First-principles data

According to DFT-PBEsol, Sc3Cu2Hg [P4/mmm] has a mean atomic volume of 18 Å³/atom.
At the DFT-r2SCAN level, Ti3Co3GeSi2 [P-6] shows a mean atomic volume of 13 Å³/atom.
At the MACE-MPA-0 (machine-learned potential) level, AuPbBi [F-43m] shows a mean atomic volume of 30 Å³/atom.
According to MS-PBEl, SrAgBi [P-6m2] has a mean atomic volume of 32 Å³/atom. As measured, SrAgBi (P63/mmc) has a volume of 29.10 Å³/atom (diffraction).
According to SevenNet-0 (machine-learned potential), In3Al2N2As3 [R3m] (+1.2% isotropic strain within the (0001) plane) has a mean atomic volume of 22 Å³/atom.
According to DFT-PBEsol, LaRhPtSi2 [P4/nmm] has a mean atomic volume of 17 Å³/atom.
At the PET-OMat-S (machine-learned potential) level, U2Rh2Sn [P4/mbm] (+3% isotropic strain within the (001) plane) shows a mean atomic volume of 21 Å³/atom.
According to rev-vdW-DF2, carbon disulfide (CS2) [Cmce] has a mean atomic volume of 25 Å³/atom.
At the B3PW91 level, Cs3RbO2 [P-4m2] shows a mean atomic volume of 30 Å³/atom.
According to DFT-PBEsol, ZnInGeAs3 [Cm] (+1.5% biaxial strain in the (001) plane) has a mean atomic volume of 25 Å³/atom.
At the DFT-PBEsol level, YHfNO2 [I212121] shows a mean atomic volume of 13 Å³/atom.
According to DFT-HSE06, HfVSb [I4/mmm] (+0.5% isotropic strain within the (110) plane) has a mean atomic volume of 19 Å³/atom.
At the DFT (LDA) level, As2Ir2O7 [Fd-3m] shows a mean atomic volume of 11 Å³/atom.
At the DFT-PBEsol level, khatyrkite (Al2Cu) (+1.2% isotropic strain within the (100) plane) shows a mean atomic volume of 15 Å³/atom. In the lab, unstrained Al2Cu (I4/mcm) shows a volume of 14.96 Å³/atom (diffraction).
According to PET-OMat-S (machine-learned potential), magnesium indium selenide (MgIn2Se4) [I422] (pressure: 4 GPa) has a mean atomic volume of 24 Å³/atom.
According to MEAM (force field), FeCo2Ni2 [R3m] (+0.75% isotropic strain within the (0001) plane) has a mean atomic volume of 11 Å³/atom.
At the DFT-PBEsol level, LiYbAu2P2 [P-3m1] shows a mean atomic volume of 17 Å³/atom.
At the rVV10 level, CBrN [I4mm] (pressure: 4 GPa) shows a mean atomic volume of 20 Å³/atom.
At the DFT-r2SCAN level, chalcopyrite copper aluminum diselenide (+1.5% isotropic strain within the (100) plane) shows a mean atomic volume of 22 Å³/atom. When unstrained CuAlSe2 (I-42d) is measured, the volume is 21.54 Å³/atom (diffraction).
According to DFT-PBEsol, Mg2Hg3Zn2Te7 [R3m] (-1.5% isotropic strain within the (10-10) plane) has a mean atomic volume of 32 Å³/atom.
At the DFT-PBEsol level, Ba2ZnWO6 [Fm-3m] shows a mean atomic volume of 13 Å³/atom. Experimentally, it has a volume of 13.37 Å³/atom (diffraction).
According to SevenNet-0 (machine-learned potential), YAlB2O6 [R-3] has a mean atomic volume of 10 Å³/atom.
According to rSCAN, CsRbTeSe [P3m1] has a mean atomic volume of 47 Å³/atom.
According to DFT-PBEsol, D019 Fe3Ge [P6_3/mmc] has a mean atomic volume of 11 Å³/atom. When Fe3Ge (P63/mmc) is measured, the volume is 12.21 Å³/atom (diffraction).